Simulation summary

PBEsol run on La2Cu2ZnSn intermetallic (space group Pc) finished: volume = 22.0 Å3/atom
PBEsol run on SnGe2N4 (space group P21/m), -0.5% biaxial strain in the (100) plane finished: strain energy = 0.595 meV atom⁻¹, half-trace of the in-plane stress tensor (compression negative) = -1.273 GPa
HSE06 run on CoCl2 (space group P-3m1) finished: computed E_gap = 4.18 eV; vs expt.: CoCl2 (R-3m): optical gap = 3.35 eV (single crystal, charge-transfer absorption edge)
PBEsol run on ordered Sn0.5Ge0.5C3 (space group P-42m) finished: compression modulus = 227 GPa
PBEsol run on ordered In0.75Ga0.25 (space group Cmmm) (remark: doubtful) finished: average v_F = 11.70 10⁵ m/s
PBE run on In2NSb (space group P-4m2) (remark: doubtful) finished: N(E) within ~0.2 eV of E_F = 0.396 states/eV per atom, average v_F = 5.446 10⁵ m/s
PBE run on Zr9Mn7Tl2In12 intermetallic (space group Fm-3m) finished: largest local spin magnetic moment μ_spin = 2.120 Bohr magnetons
MACE-MPA-0 (machine-learned potential) run on indium copper aluminum oxide InCuAl2O4 (space group P-6m2) finished: E_form = -2.21 eV per atom
r2SCAN run on BaSnP2O8 (space group C2/m), -4.5% uniaxial strain along [010] finished: minimum optical phonon frequency ω_min at the Γ point (imaginary modes negative) = -35.35 cm⁻¹, average high-frequency dielectric constant = 2.765, n_∞ (orientational average) = 1.663
rev-vdW-DF2 run on Ag1 Au1 B2 C2 (space group P-3m1) finished: volume = 11.2 Å3/atom
PBE0@PBE run on Br1 Cl1 Cs1 I1 Sn1 (space group P4/mmm) finished: computed E_gap = 1.44 eV
PET-OMAD-S+D3(BJ) (machine-learned potential) run on Cu2ZnSnSe4 (space group I-42m) finished: volume = 21.9 Å3/atom; vs expt.: volume = 22.93 Å³/atom (diffraction)